Simulation summary

Crystal & Symmetry & System & Method & Remark & Result & experiment \\
\hline
Hf2MoRu3Si3 & Amm2 & - & DFT (r2SCAN) & doubtful: the average over energy may be far from the value at the Fermi level itself, and can even change the other way & density of states N(E) averaged over approximately E_F ± 0.2 eV 0.556 states/eV per atom & - \\
MoGaAs & I4mm & -0.8% biaxial strain in the (110) plane & PW91 & - & density of states N(E) averaged over approximately E_F ± 0.2 eV 0.208 states/eV per atom; average Fermi velocity 3.550 10⁵ m/s & - \\
GeSn4C5 & R3m, No. 160 & - & DFT-PBEsol & - & density of states N(E) averaged over approximately E_F ± 0.2 eV 0.165 states/eV per atom & - \\
IrNiGe & P63/mmc & - & DFT-PBE & - & density of states N(E) averaged over approximately E_F ± 0.2 eV 0.512 states/eV per atom & - \\
Li2SeO & P63mc, No. 186 & in the unit cell of Li2SO & DFT (LDA) & - & density of states N(E) averaged over approximately E_F ± 0.2 eV 0.217 states/eV per atom & - \\
Bi4SbO4Br & C2/m, No. 12 & - & PBE+D3(BJ) & - & density of states N(E) averaged over approximately E_F ± 0.2 eV 0.079 states/eV per atom & - \\
IrCu & C2/m, No. 12 & - & optB88-vdW & - & density of states N(E) averaged over approximately E_F ± 0.2 eV 1.283 states/eV per atom & - \\
Ga4As & P-43m & - & DFT-PBEsol & - & density of states N(E) averaged over approximately E_F ± 0.2 eV 0.383 states/eV per atom & - \\
RuIr & P4/mmm, No. 123 & applied [001]–[110] shear of +2.25% & revPBE & - & density of states N(E) averaged over approximately E_F ± 0.2 eV 0.960 states/eV per atom; average Fermi velocity 6.567 10⁵ m/s; energy difference ΔE with respect to the unstrained lattice 5.881 meV atom⁻¹; shear stress σ_s 5.885 GPa & - \\
GeSi3C3Sn & Pm & -2.4% biaxial strain in the (010) plane, other dimensions held & PBE+D3(BJ) & - & density of states N(E) averaged over approximately E_F ± 0.2 eV 0.071 states/eV per atom & - \\
AuAgAl & R3m, No. 160 & - & TPSS & - & density of states N(E) averaged over approximately E_F ± 0.2 eV 0.279 states/eV per atom & - \\
NiPt & R-3m, No. 166 & - & WC & - & density of states N(E) averaged over approximately E_F ± 0.2 eV 1.509 states/eV per atom; average Fermi velocity 3.242 10⁵ m/s; near-E_F spin polarization -65.28 %; highest spin magnetic moment among all atomic sites 0.798 μ_B & Ni0.5Pt0.5 (alloy, Fm-3m): ordered moment = 0.28 μB (for Ni, magnetic diffuse neutron scattering) \\
Hg2TeS & R-3m, No. 166 & in the unit cell of Ga2TeS & SCAN & - & density of states N(E) averaged over approximately E_F ± 0.2 eV 0.478 states/eV per atom; average Fermi velocity 7.000 10⁵ m/s & - \\
CuIn2GeO6 & P-6m2, No. 187 & -3% isotropic strain within the (11-20) plane & DFT (LDA) & - & density of states N(E) averaged over approximately E_F ± 0.2 eV 0.155 states/eV per atom; direction-averaged in-plane stress σ_ip (positive for tension) -2.010 GPa & - \\
WHfS4 & - & 2D sheet, in the unit cell of WMoS4 & DFT-PBEsol & - & density of states N(E) averaged over approximately E_F ± 0.2 eV 0.457 states/eV per atom & - \\
NiAg3 & Pm-3m & - & AM05 & doubtful & density of states N(E) averaged over approximately E_F ± 0.2 eV 0.506 states/eV per atom & - \\
W3Re & P4/mmm, No. 123 & - & DFT (LDA) & - & density of states N(E) averaged over approximately E_F ± 0.2 eV 0.662 states/eV per atom; average Fermi velocity 5.528 10⁵ m/s & - \\
HfSnS2Se2 & - & 2D sheet, isotropic in-plane strain of +3% & DFT (LDA) & - & density of states N(E) averaged over approximately E_F ± 0.2 eV 0.178 states/eV per atom; energy difference ΔE with respect to the unstrained lattice 16.78 meV atom⁻¹; average in-plane stress (tensile positive) 2.124 N/m & - \\
PdNi2Sn & Fm-3m, No. 225 & - & DFT (LDA) & - & density of states N(E) averaged over approximately E_F ± 0.2 eV 0.586 states/eV per atom; average Fermi velocity 5.715 10⁵ m/s & - \\
ZrHfSi2 & P21/m & - & vdW-DF-cx & - & density of states N(E) averaged over approximately E_F ± 0.2 eV 0.236 states/eV per atom & - \\
HfTaSnS6 & P3m1, No. 156 & at a pressure of 2 GPa & DFT (LDA) & - & density of states N(E) averaged over approximately E_F ± 0.2 eV 0.252 states/eV per atom & - \\
Ge5C & P3m1 & - & DFT (LDA) & - & density of states N(E) averaged over approximately E_F ± 0.2 eV 0.076 states/eV per atom & - \\
In2Sb2SeTe5 & Pm, No. 6 & in the unit cell of As2Sb2SeTe5 & DFT (LDA) & doubtful & density of states N(E) averaged over approximately E_F ± 0.2 eV 0.212 states/eV per atom & - \\
antiperovskite MgCCo3 & - & - & DFT-PBE & doubtful & density of states N(E) averaged over approximately E_F ± 0.2 eV 0.640 states/eV per atom; near-E_F spin polarization -56.63 % & - \\
NiSi2 & I4/mcm, No. 140 & - & optB86b-vdW & - & density of states N(E) averaged over approximately E_F ± 0.2 eV 0.299 states/eV per atom & - \\
NbWS2Te2 & P3m1 & +3% uniaxial strain along [11-20], other dimensions held & PBE+D3(BJ) & - & density of states N(E) averaged over approximately E_F ± 0.2 eV 0.636 states/eV per atom; energy difference ΔE with respect to the unstrained lattice 7.793 meV atom⁻¹; axial stress under uniaxial loading (tensile positive) 4.112 GPa & - \\
Pb2HfNbO6 & Fm-3m, No. 225 & - & DFT-PBEsol & - & density of states N(E) averaged over approximately E_F ± 0.2 eV 0.414 states/eV per atom & - \\
TaRhCo2 & P4/mmm, No. 123 & - & DFT-PBEsol & - & density of states N(E) averaged over approximately E_F ± 0.2 eV 0.829 states/eV per atom; average Fermi velocity 3.145 10⁵ m/s; Voigt–Reuss–Hill shear modulus 154.4 GPa; isotropic Young's modulus in the Voigt–Reuss–Hill (VRH) scheme 391.0 GPa; C11 430.1 GPa; C12 220.3 GPa & - \\
Fe2CoPt & R3m, No. 160 & - & DFT (r2SCAN) & - & density of states N(E) averaged over approximately E_F ± 0.2 eV 0.520 states/eV per atom; average Fermi velocity 4.730 10⁵ m/s; near-E_F spin polarization -40.80 %; highest spin magnetic moment among all atomic sites 3.036 μ_B & - \\
fcc Ti & - & - & rSCAN & - & density of states N(E) averaged over approximately E_F ± 0.2 eV 1.572 states/eV per atom; average Fermi velocity 3.514 10⁵ m/s & - \\
delta′-NbN & P63/mmc, No. 194 & starting prototype: NiAs & DFT-PBE & - & density of states N(E) averaged over approximately E_F ± 0.2 eV 0.305 states/eV per atom; average Fermi velocity 4.610 10⁵ m/s; E − E(WC-type) 153.8 meV atom⁻¹ & - \\
InScNiO4 & I4mm & on the lattice of LaScNiO4 & DFT-PBEsol & - & density of states N(E) averaged over approximately E_F ± 0.2 eV 0.309 states/eV per atom; near-E_F spin polarization -47.86 %; highest spin magnetic moment among all atomic sites 0.344 μ_B & - \\